[PET-OMAD-S+D3(BJ) (machine-learned potential)] rock-salt MgTe: volume per atom = 24 Å³/atom [experimental value: MgTe (P63mc): volume = 32.42 Å³/atom (diffraction)]
[DFT-LDA] TaMoCo2 in Cmmm, No. 65: volume per atom = 13 Å³/atom
[r²SCAN] Li3Fe3PdO8 in R-3m, No. 166, -0.8% biaxial strain in the (0001) plane: volume per atom = 10 Å³/atom
[MACE-MPA-0 (machine-learned potential)] CuS in P4_2/mmc, No. 131, +3% uniaxial strain along [110]: volume per atom = 18 Å³/atom [experimental value: unstrained CuS (P63/mmc): volume = 16.82 Å³/atom (55 K, diffraction)]
[MACE-MPA-0 (machine-learned potential)] ordered RuGe0.5Si0.5 in P2_1, No. 4, +0.8% uniaxial strain along [010]: volume per atom = 14 Å³/atom
[GGA-PBE] ordered Cd0.5Mg0.5S0.2Se0.8 in Cm, No. 8: volume per atom = 28 Å³/atom
[GGA-PBE] cubic RbPbCl3: volume per atom = 37 Å³/atom
[GGA-PBEsol] ZnS in P6_222, No. 180: volume per atom = 17 Å³/atom [experimental value: ZnS (16-layer polytype, P63mc): volume = 19.78 Å³/atom (diffraction)]
[GGA-PBEsol] oldhamite (CaS): volume per atom = 22 Å³/atom [experimental value: volume = 23.03 Å³/atom (diffraction)]
[WC] wurtzite CdTe in P63mc: volume per atom = 34 Å³/atom [experimental value: CdTe (F-43m): volume = 34.01 Å³/atom (diffraction)]
[r²SCAN+rVV10] ordered AlSe0.75S0.25 in P3m1, No. 156: volume per atom = 24 Å³/atom
[r²SCAN] ordered Ta0.5Nb0.5P in Imm2, No. 44, +0.5% biaxial strain in the (001) plane: volume per atom = 16 Å³/atom
[PET-OMat-S (machine-learned potential)] GeSi13 in R3m, No. 160, +3.6% biaxial strain in the (0001) plane: volume per atom = 22 Å³/atom
[GGA-PBE] SnIn2Se4 in I-4m2: volume per atom = 28 Å³/atom
[GGA-PBEsol] YScGaN3 in Cmmm, No. 65: volume per atom = 12 Å³/atom
[DFT-LDA] Hf2AuAl3 in R-3m, No. 166, +2.4% biaxial strain in the (11-20) plane: volume per atom = 17 Å³/atom
[MACE-MPA-0 (machine-learned potential)] PbFe2HfO6 in P4/mmm, No. 123, at 6 GPa: volume per atom = 11 Å³/atom
[GFN1-xTB (tight binding)] PbSi5N8 in F-43m: volume per atom = 10 Å³/atom
[MACE-MPA-0+D3(BJ) (machine-learned potential)] NaBiHf2O6 in P4mm, No. 99: volume per atom = 14 Å³/atom
[SevenNet-l3i5 (machine-learned potential)] CoNi2Pd in P2/m, No. 10: volume per atom = 12 Å³/atom
[PET-OMat-S+D3(BJ) (machine-learned potential)] W2Se3Te in P21/m: volume per atom = 21 Å³/atom
[GGA-PBEsol] AgTiS2 in C2/m, No. 12: volume per atom = 18 Å³/atom
[EAM (force field)] TaMoCuAl5 in P4/mmm, No. 123, -3% biaxial strain in the (001) plane: volume per atom = 16 Å³/atom
[MACE-MPA-0 (machine-learned potential)] Sn3N4 in P31c, No. 159: volume per atom = 17 Å³/atom
[GGA-PBE] GaIn3O6 in Cm, +2.4% biaxial strain in the (001) plane: volume per atom = 14 Å³/atom
[r²SCAN] γ-HMnO2 (remark: not the ground state): volume per atom = 8 Å³/atom [experimental value: volume = 8.45 Å³/atom (diffraction)]
[MS2] TaAs in I4_1md, No. 109: volume per atom = 17 Å³/atom
[SCAN] ordered Si0.5Ge0.5O2 in Cmmm, No. 65: volume per atom = 9 Å³/atom
[PET-OMAD-S (machine-learned potential)] Cu3AsP2Cl2 in Fmm2, No. 42, at 3 GPa: volume per atom = 18 Å³/atom
[EAM (force field)] TaW3 in Pm-3n, No. 223, +1% biaxial strain in the (110) plane: volume per atom = 17 Å³/atom
[GFN1-xTB (tight binding)] ordered Si0.5Ge0.5 in I-4m2, No. 119: volume per atom = 18 Å³/atom
[DFT-LDA] Ti3NbC4 in P-43m, -2% uniaxial strain along [110]: volume per atom = 13 Å³/atom